Computed values

| Compound | Symmetry | System | experiment | Method | Remark | Result |
|---|---|---|---|---|---|---|
| cubic V3Si | - | 9 GPa | V3Si (Pm-3n) at ambient pressure: volume = 13.24 Å³/atom (diffraction) | DFT-PBEsol | - | average volume per atom 12.1 A^3/atom |
| B2NP | P3m1 | +1.6% uniaxial strain along [1-100] | - | DFT-PBEsol | doubtful: the gap is so narrow that the bands may be crossed or inverted | calculated band gap Eg 0.12 eV |